Simulation summary

| Formula | Space group | Case | experiment | Functional | Result |
|---|---|---|---|---|---|
| PbCl2-type CaF₂ | - | (001) surface, thickness t = 10.4 Å | - | PBEsol | mean distance to the nearest neighbour 2.252 Å; distance between the film's outermost nuclei 9.354 Å; shortest distance between two atoms 2.207 Å |
| Cs2PtF6 | Fm-3m | - | - | PET-MAD-S 1.6 (machine-learned potential) | volume 20.4 Å³/atom |
| NbWS2Se2 | P-6m2 | Sb substituting for S, 1 in 8 | - | PBE+D3(BJ) | density of states within about 0.4 eV of the Fermi level 0.405 states/eV per atom |
| wurtzite AlAs | - | - | AlAs (F-43m): volume 22.67 Å³/atom (diffraction) | PET-OMAD-S (machine-learned potential) | volume 22.9 Å³/atom |